First-principles data

| formula | symmetry | system | functional | result | experiment |
|---|---|---|---|---|---|
| rhombohedral Sn3PO4F3 | #146 | +1.6% [1-100] uniaxial strain | DFT-PBE | V/N 19 Å³ per atom | unstrained Sn3PO4F3 (R3): volume 17.34 Å³/atom (diffraction) |
| B2 IrAl | Pm-3m | - | optB88-vdW | V/N 14 Å³ per atom | - |
| YOBr | - | sheet | DFT-HSE06 | calculated E_gap 6.1 eV | - |
| tetragonal PbTiO3 | - | - | DFT-PBEsol | formation energy -2.4 eV/atom | formation enthalpy -1198.7 kJ/mol (macedonite, 298.15 K) |